Calculated properties

With DFT-r2SCAN, we obtain for monoclinic ordered Rh5Sn0.5Ge2.5 (space group Pm) ((001) biaxial strain, ε = +1.5%) a unit-cell parameter a of 5.620 Å, a b-axis length of 4.054 Å, a cell length c of 10.26 Å, a density ρ of 10.74 g/cm^3, an average nearest-neighbor distance of 2.457 Å and a shortest Sn–neighbor distance in the first coordination shell of 2.661 Å.
Calculations on rhombohedral CaS2C2O6F6 (space group R-3) ((0001) biaxial strain, ε = -1.2%) with r2SCAN+D3(BJ) (remark: doubtful: the pseudopotential, basis or grid may have caused an error) yield a unit-cell parameter a of 5.177 Å, a cell length c of 31.39 Å and a density ρ of 2.313 g/cm^3. Experiment gives unstrained CaS2C2O6F6 (R-3) a = 5.605 Å (synchrotron X-ray powder diffraction).
With DFT-r2SCAN, we obtain for rhombohedral MgLuPd4In2 (space group R-3m) a unit-cell parameter a of 4.649 Å, a cell length c of 22.61 Å, a density ρ of 10.06 g/cm^3, an average nearest-neighbor distance of 2.774 Å, a shortest Pd–neighbor distance in the first coordination shell of 2.758 Å and a maximum first-shell bond length around palladium of 3.359 Å.
Calculations on monoclinic AuAgBr5 (space group C2/m) ((100) biaxial strain, ε = -0.8%) with r2SCAN+D3(BJ) yield a unit-cell parameter a of 12.02 Å, a b-axis length of 5.104 Å, a cell length c of 7.718 Å, a density ρ of 5.304 g/cm^3, an average nearest-neighbor distance of 2.475 Å and a shortest Au–neighbor distance in the first coordination shell of 2.440 Å.
With DFT-HSE06, we obtain for monoclinic ordered Cs0.5K0.5ZnSb0.75P0.25 (space group Cm) (uniaxial strain ∥ [001]: +0.8%) a unit-cell parameter a of 23.92 Å, a b-axis length of 4.450 Å, a cell length c of 7.793 Å, a density ρ of 4.242 g/cm^3, an average nearest-neighbor distance of 2.935 Å and a shortest Cs–neighbor distance in the first coordination shell of 3.840 Å.
With DFT-r2SCAN, we obtain for rhombohedral YIrH6 (space group R-3m) a unit-cell parameter a of 4.451 Å, a cell length c of 11.69 Å, a density ρ of 7.135 g/cm^3 and an average nearest-neighbor distance of 1.749 Å.
Calculations on trigonal Ti2Co4Al3 (space group P-3m1) with DFT-r2SCAN yield a unit-cell parameter a of 4.155 Å, a cell length c of 7.695 Å, a density ρ of 5.952 g/cm^3 and an average nearest-neighbor distance of 2.438 Å.
With DFT-r2SCAN, we obtain for LaPtAlGe (space group Cmcm) (+2% uniaxial strain along [010]) a unit-cell parameter a of 4.339 Å, a b-axis length of 18.34 Å, a cell length c of 4.251 Å, a density ρ of 8.514 g/cm^3, an average nearest-neighbor distance of 2.690 Å and a shortest Ge–neighbor distance in the first coordination shell of 2.493 Å.
Calculations on hexagonal Hf4InC3 (space group P6_3/mmc) with DFT-r2SCAN yield a unit-cell parameter a of 3.305 Å, a cell length c of 25.36 Å, a density ρ of 11.97 g/cm^3 and an average nearest-neighbor distance of 2.361 Å.
With DFT-PBEsol, we obtain for η′-Cu6Sn5 a unit-cell parameter a of 10.88 Å, a b-axis length of 7.258 Å, a cell length c of 9.786 Å, a density ρ of 8.475 g/cm^3, an average nearest-neighbor distance of 2.578 Å and an angle between the a and c axes of the conventional cell of 98.84 degrees. Experiment gives Cu6Sn5 (C2/c) a = 11.022, b = 7.282, c = 9.827 Å (on the paper's own axes). Experiment gives Cu6Sn5 (phase not stated) a density of 8.28 g/cm³ (298 K).
Calculations on rhombohedral Pt3AuSn8 (space group R-3) with DFT-r2SCAN yield a unit-cell parameter a of 9.337 Å, a cell length c of 11.40 Å, a density ρ of 10.02 g/cm^3, an average nearest-neighbor distance of 2.696 Å, a shortest Pt–neighbor distance in the first coordination shell of 2.675 Å and a maximum first-shell bond length around platinum of 2.727 Å.
Calculations on trigonal MgPb3Sn2Se6 (space group P3m1) (uniaxial strain ∥ [11-20]: -2%) with DFT-r2SCAN yield a unit-cell parameter a of 4.238 Å, a cell length c of 21.14 Å, a density ρ of 6.944 g/cm^3, an average nearest-neighbor distance of 2.963 Å, a shortest Se–neighbor distance in the first coordination shell of 2.802 Å and a maximum first-shell bond length around selenium of 3.095 Å.
Calculations on C14H24N2NiO15P4 (space group C2/c) (-1% biaxial strain in the (001) plane) with r2SCAN+rVV10 yield a unit-cell parameter a of 18.43 Å, a b-axis length of 17.22 Å, a cell length c of 7.248 Å, a density ρ of 1.958 g/cm^3, an average nearest-neighbor distance of 1.171 Å and a shortest N–neighbor distance in the first coordination shell of 1.331 Å.
Calculations on rhombohedral In2Ga4AlP7 (space group R3m) (P = 1.5 GPa) with DFT-HSE06 yield a unit-cell parameter a of 3.925 Å, a cell length c of 67.55 Å, a density ρ of 4.158 g/cm^3, an average nearest-neighbor distance of 2.372 Å, a shortest P–neighbor distance in the first coordination shell of 2.343 Å and a maximum first-shell bond length around phosphorus of 2.535 Å.
With DFT-r2SCAN, we obtain for monoclinic Ba2Bi2O5 (space group P2_1/c) (uniaxial strain ∥ [010]: +0.75%) a unit-cell parameter a of 7.399 Å, a b-axis length of 7.598 Å, a cell length c of 6.131 Å, a density ρ of 7.569 g/cm^3, an average nearest-neighbor distance of 2.215 Å and a shortest Ba–neighbor distance in the first coordination shell of 2.590 Å. When Ba2Bi2O5 (P21/c) is measured, a = 7.341, b = 7.579, c = 6.072 Å (synchrotron X-ray and neutron powder diffraction, on the paper's own axes).
Calculations on tetragonal FeNiCu2 (space group P4mm) with DFT-PBEsol yield a unit-cell parameter a of 2.493 Å, a cell length c of 7.111 Å, a density ρ of 9.077 g/cm^3 and an average nearest-neighbor distance of 2.471 Å.
Calculations on rhombohedral CTe2 (carbon ditelluride) (space group R-3c) (P = 1 GPa) with HSE06+D3 yield a unit-cell parameter a of 12.79 Å, a cell length c of 16.51 Å, a density ρ of 4.550 g/cm^3, an average nearest-neighbor distance of 1.895 Å and a Te-site bond distance averaged over the first neighbor shell of 1.895 Å.
Calculations on WTi3O8 (space group Immm) (-1.2% biaxial strain in the (001) plane) with DFT-r2SCAN yield a unit-cell parameter a of 5.877 Å, a b-axis length of 6.459 Å, a cell length c of 6.668 Å, a density ρ of 5.976 g/cm^3, an average nearest-neighbor distance of 1.952 Å and a shortest W–neighbor distance in the first coordination shell of 1.949 Å.
With DFT-r2SCAN, we obtain for rhombohedral GeSi3C3 (space group R3m) (P = 5 GPa) a unit-cell parameter a of 2.983 Å, a cell length c of 64.10 Å, a density ρ of 3.890 g/cm^3, an average nearest-neighbor distance of 1.905 Å, a shortest Ge–neighbor distance in the first coordination shell of 1.900 Å and a maximum first-shell bond length around germanium of 2.983 Å.
With DFT-r2SCAN, we obtain for orthorhombic CuC2N3 (copper(I) dicyanamide) (space group Pnma) (P = 4 GPa) a unit-cell parameter a of 15.12 Å, a b-axis length of 3.211 Å, a cell length c of 5.652 Å, a density ρ of 3.137 g/cm^3, an average nearest-neighbor distance of 1.296 Å and a shortest C–neighbor distance in the first coordination shell of 1.171 Å.
With DFT-r2SCAN, we obtain for orthorhombic WAlO4 (space group Cmmm) ((001) biaxial strain, ε = +0.75%) a unit-cell parameter a of 6.380 Å, a b-axis length of 6.685 Å, a cell length c of 2.814 Å, a density ρ of 7.604 g/cm^3, an average nearest-neighbor distance of 1.905 Å and a shortest W–neighbor distance in the first coordination shell of 1.915 Å. When unstrained WAlO4 (C2/m) is measured, the density is 7.69 g/cm³ (single crystal).
Calculations on orthorhombic Ni5Ag3 (space group Fmmm) with DFT-r2SCAN yield a unit-cell parameter a of 5.329 Å, a b-axis length of 7.327 Å, a cell length c of 10.72 Å, a density ρ of 9.790 g/cm^3, an average nearest-neighbor distance of 2.536 Å and a shortest Ni–neighbor distance in the first coordination shell of 2.475 Å.
With HSE06+D3, we obtain for monoclinic C6H6IP (space group P2_1/m) (uniaxial strain ∥ [010]: -1.6%) a unit-cell parameter a of 7.222 Å, a b-axis length of 6.918 Å, a cell length c of 7.778 Å, a density ρ of 2.022 g/cm^3, an average nearest-neighbor distance of 1.247 Å and a shortest P–neighbor distance in the first coordination shell of 1.717 Å.
With DFT-PBEsol, we obtain for monoclinic ordered Mg0.375Cd0.25Zn0.375O (space group Cm) (P = 12 GPa) a unit-cell parameter a of 21.87 Å, a b-axis length of 3.227 Å, a cell length c of 5.564 Å, a density ρ of 5.439 g/cm^3 and an average nearest-neighbor distance of 1.943 Å.